How well do first-principles methods describe PrB2O4Cl (P-1)?

Volume: calculated: DFT-HSE06 13.34 Å³/atom; DFT-r2SCAN 13.24 Å³/atom; r2SCAN+rVV10 13.07 Å³/atom | experiment: 13.12 Å³/atom (diffraction)